1. Sr2MnReO6 [P21/c]: r2SCAN+rVV10 cell volume per atom 12.4 Å³/atom
2. Sr2YSbO6 [Fm-3m]: r2SCANh cell volume per atom 14.2 Å³/atom
3. CmFe4P12 [Im-3]: r2SCAN cell volume per atom 13.8 Å³/atom
4. ScZrN2 [P4/mmm]: r2SCAN cell volume per atom 11.7 Å³/atom
5. CsYO2 [R-3m]: PBE cell volume per atom 18.8 Å³/atom
6. CsGaTe2 [C2/c]: r2SCAN+rVV10 cell volume per atom 39.0 Å³/atom [measured: volume 38.40 Å³/atom (diffraction)]
7. Rb2Li3Mn3O8 [P222]: r2SCAN+U cell volume per atom 16.8 Å³/atom
8. La2PdCuGe6 [P4mm]: PBEsol cell volume per atom 19.4 Å³/atom
9. delafossite CuFeO2 [R-3m]: PBE+U cell volume per atom 11.9 Å³/atom [measured: volume 11.41 Å³/atom (diffraction)]
10. CsFe2O3(OH) [Ama2]: PBE cell volume per atom 16.2 Å³/atom
11. CsCoO2 [C2/c]: r2SCAN cell volume per atom 19.1 Å³/atom
12. MnAlCrO4 spinel [Imma]: r2SCAN+U cell volume per atom 10.3 Å³/atom